{"formula": "rock-salt CaSe", "sg": "Fm-3m, No. 225", "xc": "B3LYP", "high-frequency relative permittivity": 4.85, "measured": "electronic permittivity = 5.04 (rock-salt)"}
{"formula": "Sr2PbO4-type Cd2O4Sn", "xc": "vdW-DF3-opt2", "a-axis length [Å]": 5.605, "unit-cell parameter b [Å]": 9.971, "cell length c [Å]": 3.214, "measured": "a = 5.546, b = 9.888, c = 3.193 Å (diffraction, on the paper's own axes)"}
{"formula": "beta-Na2S2", "xc": "B3LYP", "a-axis length [Å]": 4.515, "cell length c [Å]": 10.446, "measured": "a = 4.494, c = 10.228 Å (β, Li2O2 type, X-ray diffraction)"}
{"formula": "CuGa3K2Se6", "sg": "C2/c, No. 15", "xc": "RPBE", "formation enthalpy [eV/atom]": -0.78}
{"formula": "S11Ta2Tl4", "sg": "P-1, No. 2", "xc": "revPBE", "remark": "it relaxed far from the starting structure", "formation enthalpy [eV/atom]": -0.57}
{"formula": "BeTe", "sg": "F-43m", "xc": "BLYP", "remark": "of the electrons alone, at long wavelengths", "refraction index": 2.66, "optical birefringence": 0.000, "measured": "refractive index = 2.65 (at 589 nm)"}
{"formula": "Au2Zr", "sg": "I4/mmm, No. 139", "xc": "r²SCAN", "a-axis length [Å]": 3.572, "cell length c [Å]": 8.819, "measured": "a = 3.53 Å (MoSi2 type)"}
{"formula": "hexagonal ErSi2", "xc": "r²SCAN", "a-axis length [Å]": 4.052, "cell length c [Å]": 3.901, "measured": "a = 3.799, c = 4.09 Å (hexagonal, AlB2 type, Si-deficient, also given as ErSi1.7)"}
{"formula": "SeZn", "xc": "r²SCAN", "elastic tensor component C33 [GPa]": 90.6, "elastic tensor component C44 [GPa]": 42.4, "elastic tensor component C66 [GPa]": 42.4, "measured": "C44 = 40.7 GPa (cubic, single crystal, 298 K)"}
{"formula": "MoPt", "sg": "Pmma, No. 51", "xc": "HSEsol", "volume [Å³ per atom]": 14.6}
{"formula": "β-GaLiO2", "case": "geometry optimized with r2SCAN", "xc": "evGW0", "calculated electronic band gap [eV]": 6.54, "measured": "band gap = 5.6 eV (powder, optical band gap)"}
{"formula": "BiClTe", "sg": "P63mc, No. 186", "xc": "BLYP", "remark": "it relaxed far from the starting structure", "formation enthalpy [eV/atom]": -0.63, "measured": "formation enthalpy = -165 kJ/mol (give or take 0.023, at 298 K, from vapour pressures)"}